We ran r2SCANh on monoclinic TiCl4 (#14) and found that its volume is 32.0 Å³/atom. As measured, it has a volume of 29.62 Å³/atom (150 K, diffraction).
We ran revPBE on Cs2SnI6 double perovskite and found that its volume is 55.9 Å³/atom. In the lab, Cs2SnI6 (Fm-3m) shows a volume of 43.67 Å³/atom (293 K, diffraction).
When monoclinic Li3NiCoMnO6 (#5) is calculated with optB86b-vdW, the lattice constant a is 4.962 Å, the lattice constant b is 8.591 Å, the lattice constant c is 4.991 Å and the cell angle β is 109.47 degrees.
We ran HISS on Dy2O3 (Ia-3) (on the r2SCAN structure) (remark: 4f levels left out) and found that its calculated least direct gap is 6.29 eV. In experiments on Dy2O3 (Ia-3), the band gap is 4.9 eV (optical edge).
When CsCl-type LuPd is calculated with GGA-PBE, the volume is 20.5 Å³/atom. In the lab, LuPd (Pm-3m) shows a volume of 20.04 Å³/atom (diffraction).
We ran MS2 on monoclinic Pb2Nb2O3(SeO3)4 (#15) and found that its energy of formation is -1.49 eV/atom.
When mullite-type PbAlO(BO3) is calculated with DFT-LDA, the lattice constant a is 6.804 Å, the lattice constant b is 5.693 Å and the lattice constant c is 8.025 Å. As measured, it has a = 6.921, b = 5.713, c = 8.021 Å (diffraction, on the paper's own axes).
We ran G0W0 from PBE on ZrGeTe4 (Cmc21) (on the r2SCAN+rVV10 structure) and found that its calculated least direct gap is 0.72 eV.
We ran rev-vdW-DF2 on CuSO4·5H2O (P-1) and found that its volume is 8.6 Å³/atom. As measured, CuSO4·5H2O (P-1) has a volume of 8.72 Å³/atom (diffraction).
When CdSb-type ZnSb is calculated with GGA-PBEsol, the lattice constant a is 6.152 Å, the lattice constant b is 7.670 Å and the lattice constant c is 8.058 Å. Measurements on ZnSb (Pbca) find a = 6.162 Å (orthorhombic ZnSb, single crystal, 9 K, single-crystal XRD, on the paper's own axes).
When bcc Ta is calculated with MS2, the longitudinal speed of sound is 4.18 km/s, the transverse speed of sound is 1.99 km/s and the Debye temperature is 256 K. In the lab, it shows a longitudinal speed of sound of 4100 m/s (bcc), a transverse speed of sound of 2040 m/s (polycrystal) and a Debye temperature of 247 K (extrapolated to infinite temperature).
We ran optB86b-vdW on Heusler LiPd2Ge (#225) and found that its energy of formation is -0.59 eV/atom.
When rutile ZnF2 (P42/mnm) is calculated with r2SCANh, the elastic constant C33 is 211 GPa, the elastic constant C44 is 39.2 GPa and the elastic constant C66 is 88.1 GPa. When ZnF2 (P42/mnm) is measured, the C33 is 192.2 GPa, the C44 is 39.5 GPa and the C66 is 80.7 GPa.
We ran HSE on tetragonal NdTe2 (#129) (using the r2SCAN-rVV10 relaxed structure) (remark: 4f levels left out) and found that its calculated band gap is 0.00 eV. Experimentally, NdTe2 (P4/nmm) has a band gap of 0.48 eV.
When β-FeB (#62) is calculated with BLYP, the volume is 8.3 Å³/atom. As measured, it has a volume of 8.23 Å³/atom (300 K, diffraction).
When chalcopyrite ZnSnP2 is calculated with PBE0, the highest phonon at Γ with LO-TO splitting is 371 cm⁻¹.
When antifluorite K2Se is calculated with r2SCAN+D4, the energy of formation is -1.28 eV/atom. Experiment gives it a formation enthalpy of -395 kJ/mol (298 K).
When Heusler Ni2TiGa is calculated with PET-OMat (a learned potential that was trained on PBE), at its own relaxed structure and not DFT's, the energy of formation is -0.53 eV/atom. Experiment gives Ni2TiGa (Fm-3m) a formation enthalpy of -170 kJ/mol, or -0.441 eV per atom (give or take 0.023, by high-temperature direct reaction calorimetry).
We ran rVV10 on GdVO4 (I41/amd) and found that its elastic constant C33 is 288 GPa, its elastic constant C44 is 42.0 GPa and its elastic constant C66 is 13.4 GPa.
When rhombohedral InF3 (#167) (r2SCAN-optimized structure) is calculated with HSE06 with spin-orbit coupling, the calculated least direct gap is 6.47 eV. Experimentally, InF3 (R-3c) has a band gap of 8.2 eV.
When austenitic Ni2MnGa is calculated with LAK, the energy of formation is -0.36 eV/atom. In the lab, it shows a formation enthalpy of -119.2 kJ/mol, or -0.3089 eV/atom (298 K, direct reaction calorimetry).
We ran PBE0 on PbHfO3 (Pbam) and found that its calculated least direct gap is 4.58 eV. In the lab, it shows a band gap of 3.4 eV (perovskite, optical measurement).
We ran r2SCAN+D4 on Heusler Ru2MnSi (#225) (remark: in its own antiferromagnetic order) and found that its net moment is 0.00 μB/atom.
When tetragonal CoSb2O6 (#136) is calculated with HSE06, corrected for spin-orbit coupling, the energy of formation is -1.47 eV/atom.
We ran rVV10, Reuss's bound, as under hydrostatic pressure on KCN (Pmmn) and found that its bulk modulus is 19 GPa. In the lab, KCN (NaCl type, Fm-3m) shows a bulk modulus of 14.3 GPa.
When cubic HoN (#225) is calculated with rev-vdW-DF2, the volume is 14.2 Å³/atom. When it is measured, the volume is 14.44 Å³/atom (diffraction).
We ran HSE on triclinic Ti4O7 (#2) and found that its calculated band gap is 1.46 eV. Experimentally, Ti4O7 (phase not stated) has an optical gap of 0.25 eV (low-temperature phase, approximate, optical absorption onset).
When orthorhombic Cs2CdSn3Se8 (#19) is calculated with AM05, the lattice constant a is 8.053 Å, the lattice constant b is 13.671 Å and the lattice constant c is 18.677 Å. Experimentally, it has a = 7.934, b = 12.734, c = 18.539 Å (293 K, diffraction, on the paper's own axes).
We ran r2SCANh on orthorhombic CsYHgSe3 (#63) (using the r2SCAN-rVV10 relaxed structure) and found that its calculated least direct gap is 2.42 eV. Measurements on it find an optical gap of 2.54 eV (orthorhombic, single crystal, (001) face).
When Zr2Ga (I4/mcm) is calculated with LAK, the lattice constant a is 6.820 Å and the lattice constant c is 5.544 Å. Experimentally, Zr2Ga (I4/mcm) has a = 6.712, c = 5.443 Å (CuAl2 type).
When orthorhombic Cs2Ba3(P2O7)2 (#19) (r2SCAN-optimized structure) is calculated with r2SCAN with independent particles and HSE06's gap, where absorption reaches 1 per μm, the calculated optical gap is 7.49 eV.
We ran RPBE on orthorhombic Ba2HgS5 (#62) and found that its energy of formation is -1.08 eV/atom.